According to r2SCAN meta-GGA, CaZn10Al2 (Fmmm) has a theoretical band gap of 0.0 eV.

According to HSE06 hybrid DFT, Hg3In2S6 (R3) has a theoretical band gap of 1.5 eV.

According to HSE06 hybrid DFT, aluminum hydroxide (P2_12_12_1) has a theoretical band gap of 8.0 eV.

At the HSE06 hybrid DFT level, orthorhombic Y2TiO5 (Pnma) shows a theoretical band gap of 5.2 eV.

At the HSE06 hybrid DFT level, magnesium gallium selenide (I-4) shows a theoretical band gap of 2.9 eV. In the lab, MgGa2Se4 (I-4) shows a band gap of 2.96 eV (defect chalcopyrite-like, tetragonal, powder, 300 K, UV-Vis-NIR diffuse reflectance).

At the HSE06 hybrid DFT level, magnesium sulfate (Pnma) shows a theoretical band gap of 7.8 eV.

At the DD-r²SCANH with spin-orbit coupling level, KGe3As3 (Pnma) shows a theoretical band gap of 1.3 eV.

According to r2SCAN meta-GGA, KAs2 (C2/m) has a theoretical band gap of 0.7 eV.

According to rev-vdW-DF2, CClF3 (Cmc21) has a theoretical band gap of 6.4 eV.

According to r2SCAN meta-GGA, WC-type ruthenium monoboride has a theoretical band gap of 0.0 eV.

At the HSE06 hybrid DFT level, Mn2Ti3Sn(PO4)6 (R3) shows a theoretical band gap of 1.6 eV.

According to HSE06 hybrid DFT, KAl2(PO4)2F·4H2O (Pba2) has a theoretical band gap of 7.0 eV.

According to HSE06 hybrid DFT, double perovskite Cs2AgInF6 (Fm-3m) has a theoretical band gap of 4.1 eV.

According to HSE06 hybrid DFT, potassium pentafluorotellurate (Pbcm) has a theoretical band gap of 6.9 eV.

According to r2SCAN meta-GGA, Fe6Ge2B (P-62m) has a theoretical band gap of 0.0 eV.

At the G0W0 with spin-orbit coupling level, PtC8S4F12 (P2_1/c) shows a theoretical band gap of 2.8 eV.